TiMo$_2$TaSi$_4$ (space group Pmm2, #25), under uniaxial strain of +3% in the [010] direction
functional: HISS
calculated energy gap: 0.00 eV

Nb (space group Im-3m), +2% biaxial strain in the (001) plane
functional: LDA
cell volume per atom: 17.6 A^3/atom
experimental value: unstrained Nb (Im-3m): volume = 18.56 Å³/atom (diffraction)

D022 VPt3 (space group I4/mmm), +1% biaxial strain in the (100) plane
functional: MEAM (force field)
remark: without LO-TO splitting
highest Γ-point phonon frequency: 246 cm^-1

Cd2MnI6 (space group P-31m)
functional: r2SCAN
net spin moment: 0.56 μ_B/atom

LaScSe$_2$ (space group R3m, #160), at the lattice parameters of YScSe$_2$
functional: mBEEF
density of electronic states g(E) within roughly 0.2 eV on either side of the Fermi level: 0.335 states/eV per atom
mean magnitude of the group velocity on the Fermi surface: 3.444 10⁵ m/s

Hf$_2$BC (space group Amm2, #38)
functional: r2SCAN
E$_{form}$: -0.53 eV atom⁻¹

Zn$_2$HgSeTe$_2$ (space group Cm, #8)
functional: MACE-MPA-0 (machine-learned potential)
remark: without LO-TO splitting
highest Γ-point phonon frequency: 190 cm^-1

WMoTeS$_2$Se (space group Pm, #6)
functional: GLLB-SC
calculated energy gap: 1.28 eV